{"formula": "K2PtS2", "sg": "Immm", "xc": "DFT (r2SCAN)", "lattice constant a [Å]": 3.617, "lattice constant b [Å]": 7.106, "lattice constant c [Å]": 9.402, "density [g/cm³]": 4.637, "mean distance to the nearest neighbour [Å]": 2.728, "shortest distance from K to its first shell of neighbours [Å]": 3.261, "experiment": "a = 3.59 Å (diffraction, on the paper's own axes)"}
{"formula": "Ga (gallium)", "sg": "Cmcm", "case": "P = 12 GPa", "xc": "DFT (PBEsol)", "lattice constant a [Å]": 2.611, "lattice constant c [Å]": 2.898, "density [g/cm³]": 7.342, "mean distance to the nearest neighbour [Å]": 2.611, "shortest distance from Ga to its first shell of neighbours [Å]": 2.611, "longest distance from Ga to its first shell of neighbours [Å]": 2.779, "experiment": "Ga (Cmcm): a = 2.9, b = 8.13, c = 3.17 Å (257 K, diffraction, on the paper's own axes); Ga (complex, Cmce) at ambient pressure: density = 5.91 g/cm³ (298 K)"}
{"formula": "wurtzite CdS", "sg": "P63mc", "xc": "DFT (r2SCAN)", "lattice constant a [Å]": 4.164, "lattice constant c [Å]": 6.765, "density [g/cm³]": 4.723, "mean distance to the nearest neighbour [Å]": 2.544, "shortest distance from S to its first shell of neighbours [Å]": 2.544, "longest distance from S to its first shell of neighbours [Å]": 2.550, "experiment": "a = 4.14, c = 6.72 Å (wurtzite, 298 K), density = 4.82 g/cm³ (hexagonal, 298 K)"}
{"formula": "Zr2TaNb5O12", "sg": "P1", "xc": "hybrid DFT (HSE06)", "lattice constant a [Å]": 6.742, "lattice constant b [Å]": 6.748, "lattice constant c [Å]": 6.756, "density [g/cm³]": 6.085, "mean distance to the nearest neighbour [Å]": 2.044}
{"formula": "Zr3C2", "sg": "R3m", "xc": "DFT (PBEsol)", "lattice constant a [Å]": 3.317, "lattice constant c [Å]": 24.14, "density [g/cm³]": 6.449, "mean distance to the nearest neighbour [Å]": 2.261}
{"formula": "Mg2SiO4 (magnesium orthosilicate)", "sg": "Cmc2_1", "case": "P = 10 GPa", "xc": "DFT (r2SCAN)", "lattice constant a [Å]": 2.724, "lattice constant b [Å]": 9.209, "lattice constant c [Å]": 9.234, "density [g/cm³]": 4.035, "mean distance to the nearest neighbour [Å]": 1.823, "shortest distance from Si to its first shell of neighbours [Å]": 1.695, "experiment": "Mg2SiO4 (forsterite, Pnma) at ambient pressure: density = 3.27 g/cm³ (printed as specific gravity)"}
{"formula": "RbY2InS4", "sg": "P-6m2", "case": "+1% (11-20) biaxial strain", "xc": "DFT (r2SCAN)", "lattice constant a [Å]": 4.045, "lattice constant c [Å]": 15.32, "density [g/cm³]": 3.905, "mean distance to the nearest neighbour [Å]": 2.893, "shortest distance from Y to its first shell of neighbours [Å]": 2.762, "longest distance from Y to its first shell of neighbours [Å]": 2.777}
{"formula": "Ca2Rh3Mg", "sg": "R-3m", "xc": "DFT (r2SCAN)", "lattice constant a [Å]": 5.524, "lattice constant c [Å]": 12.61, "density [g/cm³]": 6.178, "mean distance to the nearest neighbour [Å]": 2.787, "mean distance from Ca to its 16 nearest neighbours [Å]": 3.201}
{"formula": "Nb4CN3", "sg": "P2/m", "xc": "DFT (r2SCAN)", "lattice constant a [Å]": 5.195, "lattice constant b [Å]": 3.004, "lattice constant c [Å]": 5.520, "density [g/cm³]": 8.206, "mean distance to the nearest neighbour [Å]": 2.207, "β of the conventional cell [°]": 90.02}
{"formula": "CsRbGa2O4", "sg": "I-4", "xc": "DFT (r2SCAN)", "lattice constant a [Å]": 5.844, "lattice constant c [Å]": 7.995, "density [g/cm³]": 5.131, "mean distance to the nearest neighbour [Å]": 2.129, "mean distance from Ga to its 4 nearest neighbours [Å]": 1.847}
{"formula": "CdP2 (cadmium diphosphide)", "sg": "Pna2_1", "case": "+2.4% (001) biaxial strain", "xc": "hybrid DFT (HSE06)", "lattice constant a [Å]": 10.18, "lattice constant b [Å]": 5.570, "lattice constant c [Å]": 5.092, "density [g/cm³]": 4.012, "mean distance to the nearest neighbour [Å]": 2.321, "shortest distance from P to its first shell of neighbours [Å]": 2.178, "experiment": "CdP2 (Pna21): a = 9.9, b = 5.408, c = 5.171 Å (diffraction, on the paper's own axes); unstrained CdP2 (α, Pna21): density = 4.19 g/cm³ (single crystal, directly measured density)"}
{"formula": "WMoO6", "sg": "R3m", "case": "P = 2 GPa", "xc": "hybrid DFT (HSE06)", "lattice constant a [Å]": 5.362, "lattice constant c [Å]": 13.28, "density [g/cm³]": 5.661, "mean distance to the nearest neighbour [Å]": 1.756, "shortest distance from W to its first shell of neighbours [Å]": 1.764, "longest distance from W to its first shell of neighbours [Å]": 1.764}
{"formula": "ZrTiSi2", "sg": "P2_1/m", "xc": "DFT (r2SCAN)", "lattice constant a [Å]": 5.168, "lattice constant b [Å]": 3.713, "lattice constant c [Å]": 6.792, "density [g/cm³]": 4.976, "mean distance to the nearest neighbour [Å]": 2.540, "β of the conventional cell [°]": 91.22}
{"formula": "SrPtSb", "sg": "P-6m2", "xc": "DFT (r2SCAN)", "lattice constant a [Å]": 4.532, "lattice constant c [Å]": 4.540, "density [g/cm³]": 8.319, "mean distance to the nearest neighbour [Å]": 2.899, "experiment": "a = 4.504, c = 4.507 Å (ordered AlB2 type)"}
{"formula": "CsLiCl2", "sg": "P4/nmm", "xc": "hybrid DFT (HSE06)", "lattice constant a [Å]": 4.919, "lattice constant c [Å]": 9.558, "density [g/cm³]": 3.026, "mean distance to the nearest neighbour [Å]": 2.690}
{"formula": "Be4CdTe5", "sg": "I-4m2", "case": "under uniaxial strain of +0.8% in the [001] direction", "xc": "hybrid DFT (HSE06)", "lattice constant a [Å]": 4.064, "lattice constant c [Å]": 29.87, "density [g/cm³]": 5.293, "mean distance to the nearest neighbour [Å]": 2.491, "shortest distance from Be to its first shell of neighbours [Å]": 2.448, "longest distance from Be to its first shell of neighbours [Å]": 2.468}
{"formula": "Be4Si3CN8", "sg": "C2", "case": "under uniaxial strain of -3.6% in the [001] direction", "xc": "DFT (r2SCAN)", "lattice constant a [Å]": 8.660, "lattice constant b [Å]": 6.779, "lattice constant c [Å]": 5.401, "density [g/cm³]": 3.213, "mean distance to the nearest neighbour [Å]": 1.615, "shortest distance from Be to its first shell of neighbours [Å]": 1.608}
{"formula": "ScInW2N6", "sg": "Pm", "case": "-2% (100) biaxial strain", "xc": "hybrid DFT (HSE06)", "lattice constant a [Å]": 5.419, "lattice constant b [Å]": 3.424, "lattice constant c [Å]": 7.783, "density [g/cm³]": 7.325, "mean distance to the nearest neighbour [Å]": 1.902, "shortest distance from In to its first shell of neighbours [Å]": 2.124}
{"formula": "RbLiPtF6", "sg": "P312", "xc": "DFT (r2SCAN)", "lattice constant a [Å]": 5.246, "lattice constant c [Å]": 6.219, "density [g/cm³]": 4.498, "mean distance to the nearest neighbour [Å]": 2.050}
{"formula": "CaTi2Ir2", "sg": "I4/mmm", "case": "P = 2.5 GPa", "xc": "DFT (r2SCAN)", "lattice constant a [Å]": 4.199, "lattice constant c [Å]": 10.80, "density [g/cm³]": 9.074, "mean distance to the nearest neighbour [Å]": 2.670, "shortest distance from Ti to its first shell of neighbours [Å]": 2.528, "longest distance from Ti to its first shell of neighbours [Å]": 2.528}
{"formula": "Si5C2Ge3", "sg": "R3m", "xc": "DFT (r2SCAN)", "lattice constant a [Å]": 3.579, "lattice constant c [Å]": 44.80, "density [g/cm³]": 3.832, "mean distance to the nearest neighbour [Å]": 2.103, "shortest distance from Ge to its first shell of neighbours [Å]": 2.282, "longest distance from Ge to its first shell of neighbours [Å]": 2.374}
{"formula": "PbSnSe2", "sg": "P4/nmm", "xc": "DFT (r2SCAN)", "lattice constant a [Å]": 4.310, "lattice constant c [Å]": 12.27, "density [g/cm³]": 7.047, "mean distance to the nearest neighbour [Å]": 2.961}
{"formula": "AlGaTe3", "sg": "Cc", "case": "+1% (100) biaxial strain", "xc": "hybrid DFT (HSE06)", "lattice constant a [Å]": 7.415, "lattice constant b [Å]": 12.79, "lattice constant c [Å]": 7.499, "density [g/cm³]": 4.821, "mean distance to the nearest neighbour [Å]": 2.600, "shortest distance from Te to its first shell of neighbours [Å]": 2.557}
{"formula": "scheelite-type YVO4", "sg": "I41/a", "xc": "DFT (r2SCAN)", "lattice constant a [Å]": 5.028, "lattice constant c [Å]": 11.20, "density [g/cm³]": 4.781, "mean distance to the nearest neighbour [Å]": 1.827, "shortest distance from V to its first shell of neighbours [Å]": 1.722, "longest distance from V to its first shell of neighbours [Å]": 1.722, "experiment": "a = 5.04, c = 11.24 Å (powder, X-ray diffraction); YVO4 (I41/amd): density = 4.22 g/cm³ (298 K)"}
{"formula": "LaYMo2N6", "sg": "Pm", "case": "under uniaxial strain of -1.2% in the [001] direction", "xc": "DFT (r2SCAN)", "lattice constant a [Å]": 5.678, "lattice constant b [Å]": 3.790, "lattice constant c [Å]": 7.853, "density [g/cm³]": 5.214, "mean distance to the nearest neighbour [Å]": 1.956, "shortest distance from Y to its first shell of neighbours [Å]": 2.319}
{"formula": "wurtzite AlN", "sg": "P63mc", "case": "+1% uniaxial strain along [0001]", "xc": "DFT (r2SCAN)", "lattice constant a [Å]": 3.101, "lattice constant c [Å]": 5.029, "density [g/cm³]": 3.250, "mean distance to the nearest neighbour [Å]": 1.890, "shortest distance from N to its first shell of neighbours [Å]": 1.890, "longest distance from N to its first shell of neighbours [Å]": 1.909, "experiment": "unstrained AlN (P63mc): a = 3.112, c = 4.98 Å; unstrained AlN (hexagonal, P63mc): density = 3.25 g/cm³ (293 K)"}
{"formula": "Fr2CsK3Br6", "sg": "C2/m", "xc": "DFT (r2SCAN)", "lattice constant a [Å]": 8.514, "lattice constant b [Å]": 14.74, "lattice constant c [Å]": 8.702, "density [g/cm³]": 3.781, "mean distance to the nearest neighbour [Å]": 3.425, "β of the conventional cell [°]": 109.0}
{"formula": "Ba3SrTa2O9", "sg": "P-3m1", "xc": "hybrid DFT (HSE06)", "lattice constant a [Å]": 5.943, "lattice constant c [Å]": 7.625, "density [g/cm³]": 7.158, "mean distance to the nearest neighbour [Å]": 2.172, "experiment": "a = 5.95, c = 7.47 Å (powder)"}
{"formula": "La4Ru4Si3Ge", "sg": "I4mm", "case": "P = 1 GPa", "xc": "DFT (r2SCAN)", "lattice constant a [Å]": 6.023, "lattice constant c [Å]": 14.18, "density [g/cm³]": 7.208, "mean distance to the nearest neighbour [Å]": 2.648, "shortest distance from La to its first shell of neighbours [Å]": 3.069, "longest distance from La to its first shell of neighbours [Å]": 3.691}
{"formula": "ZrSnS2Te2", "sg": "P3m1", "case": "+1.5% uniaxial strain along [11-20]", "xc": "rVV10", "lattice constant a [Å]": 3.914, "lattice constant c [Å]": 12.59, "density [g/cm³]": 5.210, "mean distance to the nearest neighbour [Å]": 2.737, "shortest distance from Sn to its first shell of neighbours [Å]": 2.670, "longest distance from Sn to its first shell of neighbours [Å]": 2.975}
{"formula": "SrAuAs", "sg": "P6_3/mmc", "xc": "DFT (r2SCAN)", "lattice constant a [Å]": 4.488, "lattice constant c [Å]": 8.524, "density [g/cm³]": 8.030, "mean distance to the nearest neighbour [Å]": 2.846}
{"formula": "TiAg", "sg": "Pmma", "xc": "DFT (r2SCAN)", "lattice constant a [Å]": 4.657, "lattice constant b [Å]": 2.911, "lattice constant c [Å]": 5.059, "density [g/cm³]": 7.543, "mean distance to the nearest neighbour [Å]": 2.865}